Computed values

lanthanum magnesium titanate (La₂MgTiO₆) in P2₁/c, no. 14 by r2SCAN+rVV10 => bulk modulus B0 163 GPa
AuCu3-type lanthanum tristannide, treated as non-magnetic by r²SCAN => average volume per atom 27.7 Å³ per atom; vs measured: LaSn3 (Pm-3m): volume 27.34 Å³/atom (diffraction)
Ti2CuAl3 in R-3m by r²SCAN => crystal density 4.40 g/cm³, E_compound − E_competing phases -6 meV per atom, atomization energy per atom 4.45 eV atom⁻¹, DOS at the Fermi level 0.40 per eV per atom
RbNi₂F₆ in Fd3̄m, no. 227 by r²SCAN => elongation of the equilibrium morphology 1, Wulff shape flatness 1, weighted surface energy of the Wulff shape 0.598 J/m^2, formation energy ΔEf for a 5 nm crystallite -2.314 eV atom⁻¹, equilibrium crystal shape (ECS) sphericity Ψ 0.95
MgZn4S5 in P3m1 by r2SCAN+rVV10 => magnetic moment 0.00 μ_B/atom
Sc3InS in Pnma, (101) surface by RPBE => E_ads(H) from RPBE -1.16 eV
Rb₂Gd₂Sb₂Se₉ in C2/m, no. 12 by HSE06 => computed VBM–CBM gap 1.59 eV
SrCu₁₆Fe₇Sn₈Se₃₂ in I4̄2m, no. 121 by r²SCAN => maximum atomic magnetic moment μ_max 3.31 μB, magnetic polarization J 0.00 T, magnetic energy difference ΔE = E_other − EFM (lowest-energy other order) -18 meV per magnetic atom
ScSI in Pmmn, no. 59 by HSE06 => computed VBM–CBM gap 2.53 eV
Hf3Pd12Cd in P4/mmm by r²SCAN => magnetic moment 0.00 μ_B/atom
ordered MgTe₀.₂₅Se₀.₇₅ in P4̄3m, no. 215 by r2SCAN+rVV10 => weighted surface energy of the Wulff shape 0.56 J/m^2, largest {hkl} Wulff area fraction 100 %, Wulff shape flatness 1, elongation of the equilibrium morphology 1, equilibrium crystal shape (ECS) sphericity Ψ 0.905, formation energy ΔEf for a 5 nm crystallite -1.198 eV atom⁻¹
cubic BaOsO₃ by r²SCAN => bulk modulus B0 196 GPa